Simulation summary

[PBE0] HfS₂ (R3̄m), ε = +1% along [0001], all other strain components zero (remark: doubtful: the step to a band edge, which was taken from another method's bands, may not hold here): computed VBM–CBM gap = 2.73 eV; vs experiment: unstrained HfS2 (P-3m1): band gap 2.06 eV (20 K, transmittance and thermoreflectance)
[DFT-r2SCAN] CrSn2 (I4/mmm) (remark: doubtful: the gap is so narrow that the bands may be crossed or inverted): computed VBM–CBM gap = 0.14 eV
[DFT-HSE06] ZnTe (F-43m), +4.5% shear strain between [001] and [110]: computed VBM–CBM gap = 2.06 eV; vs experiment: unstrained ZnTe (cubic, F-43m): band gap 2.25 eV (300 K)
[DFT-HSE06] Y₂CuAgSn (Amm2), under 4 GPa pressure: computed VBM–CBM gap = 0.00 eV
[LDA (VWN)] As₂SSe₂ (R3̄m): computed VBM–CBM gap = 0.27 eV; vs experiment: As2SSe2 (amorphous): optical gap 1.62 eV (298 K, glass; edge at 15% transmission, 0.178 cm thick (absorption about 8 cm-1), optical transmission)
[DFT (LDA)] low quartz (SiO₂): computed VBM–CBM gap = 5.62 eV; vs experiment: band gap 9.0 eV (quartz, approximate)
[PBEsol+D3(BJ)] hexagonal Na₃Sb (P6₃/mmc): computed VBM–CBM gap = 0.61 eV; vs experiment: band gap 1.1 eV (α)
[DFT-HSE06] Ba₂PdGa (R3m): computed VBM–CBM gap = 0.00 eV